Calculated properties

cubic elpasolite CrF6K2Na / r2SCAN / magnetic moment 0.30 Bohr magnetons per atom
zirconium(IV) telluride (ZrTe2), two-dimensional crystal / PET-MAD-S 1.6 (machine-learned potential) / in-plane ⟨Y_2D⟩ 48.39 N/m
cobaltosic oxide (Co3O4) (Fd-3m) / HSEsol / calculated band gap 2.99 eV
BrC2Y3 (P-3m1), ε_biax = +1.5% in the (0001) plane / HSE06@PBE / calculated band gap 0.92 eV
ReSSe (P3m1) / LDA / average volume per atom 17.4 A^3/atom
AlGa2P2Sb (P3m1) / MACE-MPA-0 (machine-learned potential) / softest optical mode frequency at q = 0 (negative if unstable) 51.85 cm^-1
Cl3I3Rb2Te (R3m) / PBE0@PBE / calculated band gap 3.12 eV
FeMg3S8 (R-3), ε_biax = -1.5% in the (11-20) plane / PET-OMat-S (machine-learned potential) / ΔE vs. the undeformed cell 3.750 meV per atom / mean in-plane stress (negative in compression) -2.352 GPa
Sc2Nb2CN3 (R-3m), -1% biaxial strain in the (0001) plane / PBEsol / out-of-plane strain ε_⊥ for the (0001) orientation 0.645 %
Co3IrRh2 (Cm), under +4.5% shear between [010] and [001] / LDA / DOS within ~0.2 eV of E_F 1.413 states/eV per atom / spin polarisation in the vicinity of the Fermi level 9.88 % / maximum local spin moment 1.512 μB
BGa2P3 (P3m1) / HSE06 / calculated band gap 1.61 eV
tetrataenite (FeNi), uniaxial strain ∥ [110]: -2% / PBE / average volume per atom 11.3 A^3/atom [experiment: unstrained FeNi (P4/mmm): volume 11.49 Å³/atom (diffraction)]